Computed values

compound, symmetry, lab value, theory, result
Zr2FeIn, P4/mmm, -, r2SCAN meta-GGA, Curie temperature 516 K; magnon bandwidth 303 meV
V2MnRu, Fm-3m, -, r2SCAN meta-GGA, Curie temperature 1610 K; mean field temperature 1910 K; Curie Weiss temperature -2590 K; magnon bandwidth 903 meV
Nb14FeIr, P4/mmm, -, r2SCAN meta-GGA, Curie temperature 237 K; mean field temperature 310 K; Curie Weiss temperature 310 K; magnon bandwidth 142 meV
Ni6AuZnN2, Fm-3m, -, r2SCAN meta-GGA, Curie temperature 5.1 K; mean field temperature 5.4 K; Curie Weiss temperature 5.4 K; magnon bandwidth 55 meV
HfCoBC, P4/nmm, -, r2SCAN meta-GGA, Curie temperature 6.1 K; mean field temperature 13 K; magnon bandwidth 95 meV
Sr3NiRh2O9, P-3m1, -, r2SCAN meta-GGA, Curie temperature 451 K
RbNa4Ag3F12, Im-3, -, r2SCAN meta-GGA, Curie temperature 1.1 K; mean field temperature 1.3 K; Curie Weiss temperature 1.3 K; magnon bandwidth 1.4 meV; spin wave stiffness 6.1 meV Å²; exchange stiffness 0.02 pJ/m
CaCu3Rh4O12, Im-3, -, r2SCAN meta-GGA, Curie temperature 56 K; spin wave stiffness 584 meV Å²; exchange stiffness 1.2 pJ/m
Sc8PdZn2, C2/m, -, r2SCAN meta-GGA, Curie temperature 43 K
Rb2EuBr4, Pbam, -, r2SCAN+U, Curie temperature 0.14 K; mean field temperature 0.24 K; Curie Weiss temperature 0.24 K; magnon bandwidth 0.043 meV; spin wave stiffness 0.086 meV Å²; exchange stiffness 0.00 pJ/m
Zr2CrPt, P4/mmm, -, r2SCAN meta-GGA, Curie temperature 342 K; magnon bandwidth 311 meV; spin wave stiffness 631 meV Å²; exchange stiffness 2.6 pJ/m
Ba3Lu2OsO9, P-3m1, -, r2SCAN meta-GGA, Curie temperature 83 K; mean field temperature 155 K; Curie Weiss temperature 155 K
Sr4MgTi3O12, Im-3m, -, r2SCAN meta-GGA, Curie temperature 125 K
CsCr2TiO8, C2/m, -, r2SCAN meta-GGA, Curie temperature 100 K; spin wave stiffness 175 meV Å²; exchange stiffness 0.33 pJ/m
Sc6FeSb2, P-62m, -, r2SCAN meta-GGA, Curie temperature 177 K; mean field temperature 242 K; Curie Weiss temperature 242 K; magnon bandwidth 93 meV
Y6VBi2, P-62m, -, r2SCAN meta-GGA, Curie temperature 665 K
FePtAl2, P4/mmm, -, r2SCAN meta-GGA, Curie temperature 423 K; spin wave stiffness 328 meV Å²; exchange stiffness 4.9 pJ/m
YSc5Al3, P63/mcm, -, r2SCAN meta-GGA, Curie temperature 90 K
Ti3Mn2Fe, P4/mmm, -, r2SCAN meta-GGA, Curie temperature 787 K; mean field temperature 984 K; Curie Weiss temperature 983 K; magnon bandwidth 489 meV
Sc6IrAs2, P-62m, -, r2SCAN meta-GGA, Curie temperature 258 K; spin wave stiffness 352 meV Å²; exchange stiffness 2.8 pJ/m
Ti8MnCu3, P4/mmm, -, r2SCAN meta-GGA, Curie temperature 445 K; mean field temperature 653 K; Curie Weiss temperature 653 K; magnon bandwidth 178 meV
ZrNb2Mn3, P4/mmm, -, r2SCAN meta-GGA, Curie temperature 1380 K; mean field temperature 1700 K; Curie Weiss temperature 1660 K; magnon bandwidth 732 meV; spin wave stiffness 1530 meV Å²; exchange stiffness 29 pJ/m
Sc4HfAu5, P4/mmm, -, r2SCAN meta-GGA, Curie temperature 107 K
EuY2F8, Cm, -, r2SCAN+U, Curie temperature 0.18 K; mean field temperature 0.65 K; Curie Weiss temperature 0.65 K; magnon bandwidth 0.095 meV
MgRu2Sn, Fm-3m, -, r2SCAN meta-GGA, Curie temperature 53 K; mean field temperature 69 K; Curie Weiss temperature 69 K
FrEuF3, Pm-3m, -, r2SCAN+U, Curie temperature 2.2 K; mean field temperature 3.0 K; Curie Weiss temperature 3.0 K; magnon bandwidth 0.43 meV; spin wave stiffness 0.88 meV Å²; exchange stiffness 0.02 pJ/m
YCoSb, Pnma, -, r2SCAN meta-GGA, Curie temperature 351 K
Ti4VMn5, P4/mmm, -, r2SCAN meta-GGA, Curie temperature 1430 K; mean field temperature 2760 K; Curie Weiss temperature -2230 K; magnon bandwidth 1010 meV; spin wave stiffness 2070 meV Å²; exchange stiffness 23 pJ/m
NbCr3Ga2C2, P3m1, -, r2SCAN meta-GGA, Curie temperature 410 K
Sc6FeIn2, P-62m, -, r2SCAN meta-GGA, Curie temperature 448 K
rutile chromium dioxide, P42/mnm, "Curie temperature 387 K, spin stiffness 112.3 meV Å² (assuming an isotropic stiffness, from the magnetisation by Bloch's law)", r2SCAN meta-GGA, Curie temperature 743 K; mean field temperature 995 K; Curie Weiss temperature 995 K; magnon bandwidth 402 meV; spin wave stiffness 378 meV Å²; exchange stiffness 11 pJ/m
Fr2RbZnF6, Fm-3m, -, r2SCAN meta-GGA, Curie temperature 55 K; mean field temperature 73 K; Curie Weiss temperature 73 K; magnon bandwidth 77 meV; spin wave stiffness 516 meV Å²; exchange stiffness 1.0 pJ/m